DFT results

When zincblende boron phosphide is calculated with DFT (PBEsol), the atomic volume is 11.6 Å3/atom. As measured, it has a volume of 11.77 Å³/atom (diffraction). We ran PBE+D3 on lithium arsenide (Li3As) (Fm-3m) and found that its atomic volume is 13.5 Å3/atom. Experiment gives Li3As (P63/mmc) a volume of 16.27 Å³/atom (diffraction).